DFT results

1. monoclinic Au2Al2Se3Te [C2, No. 5]: DFT (PBEsol) conduction-band effective mass 0.19 m0
2. rhombohedral MgY2SiO6 [R-3, No. 148]: DFT (PBEsol) (remark: without LO-TO splitting) highest-frequency Γ mode without LO–TO splitting 764 1/cm
3. orthorhombic TaTi3Si2Ge2 [Pmmm, No. 47]: hybrid DFT (HSE06) mean density of states in a window of roughly ±0.2 eV centred on EF 0.448 states/eV per atom
4. rhombohedral InGa5P6 [R3, No. 146]: hybrid DFT (HSE06) theoretical band gap 2.09 eV
5. Ga4B2As3Sb3 [P3m1], +0.5% biaxial strain in the (0001) plane: N12 lowest zone-center optical phonon frequency (negative if imaginary) 37.10 1/cm
6. orthorhombic Ca2Zn4B4ON [Cmmm, No. 65]: DFT-LDA (remark: doubtful: it includes the strain energy of another functional's geometry) formation energy per atom -0.55 eV atom⁻¹
7. TaFe4Pd [F-43m]: WC mean density of states in a window of roughly ±0.2 eV centred on EF 1.068 states/eV per atom, degree of spin polarisation around EF -38.55 %, largest local magnetic moment (spin contribution) 1.872 Bohr magnetons
8. InAl3PSb3 [Pmm2]: OFR2 hole effective mass mh* harmonically averaged over directions 0.185 m0
9. Fr4AuBr3 [Cmmm]: DFT (PBEsol) formation energy per atom -1.37 eV atom⁻¹
10. GaAl2N3 [P63mc], -1% biaxial strain in the (0001) plane: DFT (PBEsol) volume 10.6 Å3/atom
11. hexagonal FrScTe2 [P6_3/mmc, No. 194]: r2SCAN+SOC formation energy per atom -1.44 eV atom⁻¹
12. hexagonal SrAg3AlGa [P6_3/mmc, No. 194]: r2SCAN+SOC volume 20.7 Å3/atom
13. Y2TeS [R-3m]: r2SCAN+rVV10+SOC mean density of states in a window of roughly ±0.2 eV centred on EF 0.330 states/eV per atom, mean Fermi speed 3.857 10⁵ m/s
14. monoclinic Nb6Cr [C2/m, No. 12], -1% [100] uniaxial strain: DFT (r2SCAN) volume 17.1 Å3/atom
15. TiNbP2 [P-3m1]: SOGGA lowest zone-center optical phonon frequency (negative if imaginary) 218.8 1/cm
16. WNi4 [I4/m], -1% uniaxial strain along [100]: CHGNet 0.3.0 (machine-learned potential) volume 11.7 Å3/atom [measured: unstrained WNi4 (I4/m): volume 11.67 Å³/atom (diffraction)]
17. rhombohedral BeZnSeTe [R3m, No. 160], +1.5% [1-100] uniaxial strain: DFT-LDA theoretical minimum direct band gap 1.187 eV
18. cubic Sr3AsCl3 [Pm-3m, No. 221]: DFT (PBEsol) (remark: doubtful: two programs disagree under PBEsol) mean phonon thermal conductivity κph at a temperature of 300 K 3.082 W m⁻¹ K⁻¹, mean phonon thermal conductivity κph at 300 K, excluding phonon-isotope scattering 3.095 W m⁻¹ K⁻¹
19. Rb3LiI8 [Cm]: DD-RSH-CAM+SOC theoretical minimum direct band gap 2.273 eV
20. GaAl2As3 [P63mc]: DFT (r2SCAN) volume 22.9 Å3/atom
21. Mg2Zn2Se3Te [Cm]: optPBE-vdW conduction-band effective mass 0.13 m0
22. VAl [R-3m]: DFT (PBEsol) (remark: without LO-TO splitting) highest-frequency Γ mode without LO–TO splitting 348 1/cm
23. Ca3CdO4 [Pm-3m]: r2SCAN+D3(BJ) conduction-band effective mass 0.27 m0
24. monoclinic V2S5 [P2_1/m, No. 11]: r2SCAN+D3(BJ) (remark: without LO-TO splitting) highest-frequency Γ mode without LO–TO splitting 562 1/cm
25. Hf4C3N [Cmmm]: DFT (r2SCAN) mean density of states in a window of roughly ±0.2 eV centred on EF 0.149 states/eV per atom
26. orthorhombic TiMo3B4 [Pmm2, No. 25], lattice parameters set to TiNb3B4 values: DFT (r2SCAN) theoretical band gap 0.00 eV
27. orthorhombic Cu2SiS2Te [Imm2, No. 44], under an applied pressure of 8 GPa: DFT (PBEsol) (remark: doubtful) εs 12.2
28. monoclinic InGa2Al3As4Sb2 [Cm, No. 8], +3% [100] uniaxial strain: DFT (PBEsol) volume 25.9 Å3/atom
29. tetragonal Ta4Rh4Ga2BiSb [I-4, No. 82]: DFT (PBEsol) (remark: doubtful) conduction-band effective mass 0.28 m0
30. trigonal Cd2Be2SSe3 [P3m1, No. 156]: SevenNet-0 (machine-learned potential) volume 22.4 Å3/atom
31. monoclinic GaAlB2As4 [Cm, No. 8]: AFQMC E_coh per atom 3.981 eV atom⁻¹
32. orthorhombic VWMo2Si8 [Pmmm, No. 47]: hybrid DFT (HSE06) mean density of states in a window of roughly ±0.4 eV centred on EF 0.211 states/eV per atom